Calculated properties

r2SCAN gives Y2PdGe (No. 38) (remark: without LO-TO splitting) a top optical phonon of 191 cm-1.
HSE06 gives NbRu3 (No. 194) (on the lattice of WRu3) a density of states within about 0.2 eV of the Fermi level of 0.894 states/eV per atom.
PBEsol predicts that YPdP (No. 194) (+3% biaxial strain in the (0001) plane) has a volume of 18.8 Å³/atom.
r2SCAN predicts that β-TaNO (No. 14) has a computed band gap of 2.32 eV. Experiment gives it an optical gap of 2.4 eV (at an unstated temperature, by diffuse reflectance).